DFT results

* RuAuSb6 (space group C2/m): r²SCAN+rVV10 mean Bader basin volume V_Bader of Ru 19.7 Å3, mean Bader basin volume V_Bader of Au 24.4 Å3, mean Bader basin volume V_Bader of Sb 27.5 Å3
* KLiSiP2 (space group C2/m): HSE06 calculated minimum direct band gap 1.21 eV, calculated energy gap including spin-orbit interaction 1.13 eV
* C10H6Br2 (space group Pnma): r²SCAN+rVV10 atomic volume 12.2 Å³/atom
* HfNb6Mo2 (space group C2/m): r2SCAN imaginary part of the dielectric constant due to interband transitions at 0.5 eV 111, imaginary part of the dielectric constant due to interband transitions at 0.75 eV 66, imaginary part of the dielectric constant due to interband transitions at 1 eV 41, imaginary part of the dielectric constant due to interband transitions at 1.25 eV 31, imaginary part of the dielectric constant due to interband transitions at 1.5 eV 27, imaginary part of the dielectric constant due to interband transitions at 2 eV 23
* YAgAl (space group C2/m): r2SCAN E_f -0.44 eV atom⁻¹
* Mg2Rh2Al (space group P4/mbm): r2SCAN mean Bader basin volume V_Bader of Mg 6.1 Å3, mean Bader basin volume V_Bader of Rh 30.4 Å3, mean Bader basin volume V_Bader of Al 9.0 Å3
* PdAuF5 (space group C2/c): r2SCAN Pd-site μ_spin magnitude (incl. SOC) 0.51 μ_B, Au-site μ_spin magnitude (incl. SOC) 0.32 μ_B
* Sc6Ge2SbTe3 (space group C2/m): r2SCAN (remark: metallic, and in good metals electrons carry most of the heat) B/G 1.55, longitudinal wave velocity 4.99 km/s, transverse wave speed cT 2.93 km/s, Debye sound velocity vD 3.25 km/s, TD 335 K, κph,min 0.72 W/(m·K)
* BYNO (space group C2/m): r2SCAN atomic volume 15.1 Å³/atom; vs experimental value: Ba2YNbO6 (Fm-3m): volume 14.99 Å³/atom (diffraction)
* Hg2OCl (space group C2/c): r2SCAN C11 75.8 GPa, C12 37.2 GPa, C13 39.3 GPa, C22 96.7 GPa, C23 47.3 GPa, C33 80.4 GPa
* La3In2Ga (space group P-3m1): r2SCAN mean Bader basin volume V_Bader of La 25.9 Å3, mean Bader basin volume V_Bader of In 34.1 Å3, mean Bader basin volume V_Bader of Ga 31.7 Å3
* RbMnGaF6 (space group P312): r²SCAN+U shifted to the HSE06 gap static refractive index n(0) 1.40, ε∞ 1.95, refractive index n (λ = 589 nm) 1.40, long-wavelength Δn 0.010, birefringence at 589 nm 0.011, νd 89
* Zn3I2Cl4 (space group P-4m2): r²SCAN+rVV10 shifted to the HSE06 gap direct absorption onset at α = 1 μm⁻¹ 3.79 eV, calculated onset energy in excess of the band gap Eg 1.01 eV, direct absorption onset at α = 10 μm⁻¹ 5.09 eV, direct absorption coefficient at 589 nm 0.00 per μm, photovoltaic efficiency limit of a 0.5 μm film from direct optical transitions 1.7 %
* C6H7NO3 (space group P2_1/m): r²SCAN+rVV10 calculated minimum direct band gap 3.58 eV
* Na6BrCl5 (space group C2/m): r2SCAN conduction-band density-of-states effective mass 0.39 m0, effective density of states for electrons at room temperature 6.2e+18 cm⁻³, energy separation between the two lowest conduction bands 1.86 eV, hole effective mass 4.2 m0, hole DOS mass mdh 6.8 m0, effective density of states at the valence band edge at room temperature 4.5e+20 cm⁻³
* Y2GeAt2 (space group R-3m): r²SCAN+rVV10 ΔE(VB1–VB2) 0.00 eV
* Sr5Nb4O15 (space group P-3c1): r2SCAN shear modulus μ 66.5 GPa, Young's modulus 171 GPa, Poisson's ratio 0.28, volumetric mass density 5.45 g/cm^3, bulk modulus of elasticity 130 GPa, elastic anisotropy (universal index) 0.39; vs experimental value: Sr5Nb4O15 (phase not stated): density 5.49 g/cm³ (from XRD lattice parameters)
* Sr4Fe3MoO12 (space group Im-3m): r²SCAN+U atomic volume 12.1 Å³/atom
* WMn3Pt12 (space group P4/mmm): r2SCAN W-site μ_spin magnitude (incl. SOC) 0.13 μ_B, Mn-site μ_spin magnitude (incl. SOC) 4.10 μ_B, net spin moment with SOC 14.30 μB per formula unit
* thallium triiodide (space group R-3m): r²SCAN+rVV10 shifted to the HSE06 gap calculated onset energy in excess of the band gap Eg 0.56 eV, direct absorption onset at α = 10 μm⁻¹ 1.97 eV, direct absorption coefficient at 589 nm 14 per μm, photovoltaic efficiency limit of a 0.5 μm film from direct optical transitions 15.9 %
* AcRhTeO6 (space group P312): r2SCAN atomic volume 14.4 Å³/atom
* Rb3ScSb2 (space group Ibam): r²SCAN+rVV10 conduction-band density-of-states effective mass 0.74 m0, effective density of states for electrons at room temperature 1.6e+19 cm⁻³, energy separation between the two lowest conduction bands 0.26 eV, hole effective mass 0.87 m0, hole DOS mass mdh 1.5 m0, effective density of states at the valence band edge at room temperature 4.7e+19 cm⁻³
* Sr2Mg4InSn3 (space group P-4m2): r2SCAN calculated energy gap including spin-orbit interaction 0.00 eV
* Ac3GeSe2 (space group Immm): r²SCAN+rVV10 color coordinate L* 57, a* value 1, color parameter b* -1, chroma in the CIE L*a*b* colour space 1